First-principles data

zincblende BeTe by DFT-PBEsol -> bulk modulus 60 GPa [measured: bulk modulus = 66.8 GPa (zinc blende (B3), powder, 300 K)]
cadmium titanium tin oxide (Cd2TiSnO6) (#146) by DFT-PBEsol -> bulk modulus 153 GPa
Heusler Pd2SnY by DFT-PBEsol -> bulk modulus 125 GPa
L12 ZrAl3 (Pm-3m) by PET-OMAD-S (machine-learned potential) -> bulk modulus 95 GPa
tungsten vanadium carbide (WVC2) (#115) by DFT-PBEsol -> bulk modulus 243 GPa
half-Heusler AuMgSn (#216) by DFT-PBEsol -> bulk modulus 78 GPa
TiCuAl (I4mm) by EAM (force field) (remark: doubtful: it relaxed to a cell whose proportions differ from the given one's by over 8%) -> bulk modulus 80 GPa
rhombohedral GeTe, -2.4% biaxial strain in the (0001) plane by DFT-PBEsol -> bulk modulus 46 GPa [measured: unstrained GeTe (R3m): bulk modulus = 49.9 GPa]
kotulskite (PdTe) (#194) by PET-OMAD-S (machine-learned potential) -> bulk modulus 109 GPa
HgSSeZn (#156) by PET-OMAD-S (machine-learned potential) -> bulk modulus 58 GPa
ordered NbAs1.5P0.5 (#8) by DFT-PBEsol -> bulk modulus 147 GPa
intermetallic RuWMo2 (#225) by DFT-PBEsol -> bulk modulus 297 GPa
CaMg2 (P63/mmc) by DFT-PBEsol -> bulk modulus 32 GPa [measured: bulk modulus = 31.5 GPa (single crystal, Hill average of measured single-crystal elastic constants)]
Li2CuSn (F-43m) by PET-OMAD-S (machine-learned potential) -> bulk modulus 56 GPa
ordered Sc0.5In0.5N (#166) by DFT-PBEsol -> bulk modulus 196 GPa
L12 LuPt3 (#221) by PET-OMAD-S (machine-learned potential) -> bulk modulus 190 GPa
LiZnP (F-43m) by DFT-PBEsol -> bulk modulus 70 GPa
intermetallic TiNb2 (#164) by DFT-PBEsol -> bulk modulus 159 GPa
ordered Cd0.5Mg0.5S (#160) by DFT-PBEsol -> bulk modulus 59 GPa
A15 SiW3 by PET-OMAD-S (machine-learned potential) -> bulk modulus 270 GPa
intermetallic TiCuAl2 (#160) by EAM (force field) -> bulk modulus 83 GPa
D022 Ga3Ta by DFT-r2SCAN -> bulk modulus 142 GPa
intermetallic Ti2RuAl (#156) by DFT-PBEsol -> bulk modulus 142 GPa
intermetallic Al3Cu (#221) by PET-OMAD-S (machine-learned potential) -> bulk modulus 85 GPa